| Compound | Symmetry | System | Theory | Volume [Å³/atom] | experiment |
|---|---|---|---|---|---|
| Ge1 Te1 Zr1 | P4/nmm | +1.2% uniaxial deformation along [001] | PBE+D3(BJ) | 21.0 | unstrained Ge1 Te1 Zr1 (P4/nmm): volume 21.42 Å³/atom (diffraction) |
| In2GaAl2Sb5 | Cm | -3% biaxial strain in the (001) plane | DFT (r2SCAN) | 30.4 | - |